Simulation summary

At the DFT-PBE level, GeSi₅P₇N in Pm shows a volume of 21 Å³/atom.

At the r2SCAN+rVV10 level, the (001) CaAg surface in Cmcm (11.7 Å thin film) (remark: doubtful: it includes the strain energy of another functional's geometry) shows a surface energy of 0.9 J/m2.

At the rev-vdW-DF2 level, the (100) BaCu₂As₂ surface in I4/mmm (10.5 Å thin film) shows a work function of 4.1 eV.

At the SevenNet-l3i5 (machine-learned potential) level, Co₂Ag₂Al₃ in Cm shows a bulk modulus of 104 GPa.

At the DFT (LDA) level, Fe₂CoNi in Imm2 (remark: doubtful: it includes the strain energy of another functional's geometry) shows an energy of formation of 0.1 eV/atom.

At the r2SCAN+rVV10 level, ordered In₀.₅Ga₀.₅As₀.₇₅Sb₀.₁₂₅P₀.₁₂₅ in Pm (remark: doubtful: it includes the strain energy of another functional's geometry) shows an energy of formation of -0.3 eV/atom.

At the DFT-PBEsol level, the (11-20) AgHF₂ surface in R-3m (7.4 Å thin film) shows a surface energy of 0.2 J/m2.

At the DFT-r2SCAN level, HfSiO4 in I41/amd (remark: doubtful: it includes the strain energy of another functional's geometry) shows an energy of formation of -3.5 eV/atom. Experimentally, it has a formation enthalpy of -2050 kJ/mol (powder, 298 K, drop solution calorimetry).

At the DFT-PBEsol level, the (010) SnMgO₂ surface in P2₁/m (7.0 Å thin film) shows an electron affinity of 2.9 eV.

At the HSEsol level, a freestanding sheet of HfPtSSe₃ in Cm (layer count 4) (remark: doubtful) shows an ionization energy of 5.7 eV.

At the RPBE level, the (11-20) CoAg surface in P-6m2 (4.1 Å thin film) shows a work function of 4.2 eV.

According to HSE06@PBE, GaPO₄ in C222₁ has a computed band gap of 6.5 eV. Experiment gives GaPO4 (P3121) a band gap of 7.1 eV.

According to DFT-PBEsol, P substituting for N (P_{N}) in Hf₂Mo₂CN in Cmmm (1-in-4 replacement) has a lattice constant a of 7.031 Å, a lattice constant b of 7.765 Å, a lattice constant c of 3.154 Å, a mean distance from the doped site to its 6 nearest neighbours of 2.351 Å and a change in volume per atom of 4.356 %.

At the DFT-PBE level, the (110) rock salt PbSe surface in Fm-3m (17.6 Å thin film) shows a surface energy of 0.3 J/m2.

According to DFT-PBEsol, the (0001) surface of hexagonal Na3Bi in P63/mmc (14.0 Å film) has a work function of 3.8 eV.

At the PBE0@PBE level, the (010) Ga₃P₂As surface in Cm (5.8 Å thin film) shows an ionization energy of 6.0 eV.

According to PET-OMat-S (machine-learned potential), the (100) MoReNi₄ surface in C2/m (3.8 Å thin film) has a surface energy of 2.5 J/m2.

At the LAK level, the (010) BeHgZnTe₃ surface in Cm (8.5 Å thin film) shows an ionization energy of 5.3 eV.

According to DFT (LDA), the (11-20) Cd₃SeTe₂ surface in P3m1 (6.7 Å thin film) has an electron affinity of 4.1 eV.

According to DFT-PBE, a neutral Al-on-As antisite defect (Al_{As}) (next to 3 Al and 1 Ga) in GaAl₂PAs₂ in P3m1 (+1.5% biaxial epitaxial strain on (0001) (ordered-phase indexing), 24-atom simulation cell) has a mean outward shift of the defect site's first shell of neighbours of 0.082 Å and a largest shift of a host atom of 0.106 Å.

According to EAM (force field), FeWCoNi in Cmme (remark: doubtful: it relaxed to a cell whose proportions differ from the given one's by over 8%) has a bulk modulus of 186 GPa.

At the MACE-MPA-0 (machine-learned potential) level, the (100) surface of HfNiSi2 in Pmn21 (7.7 Å film) shows a surface energy of 1.5 J/m2.

At the PET-OMat-S+D3(BJ) (machine-learned potential) level, the (010) surface of GaAl4AsSb4 in P1 (8.7 Å film) shows a surface energy of 0.8 J/m2.

At the HSEsol level, a neutral Ga-on-Se antisite defect (Ga_{Se}) in a sheet of GaSe (simulation box of 36 atoms) (remark: doubtful) shows an ionization energy of 5.1 eV.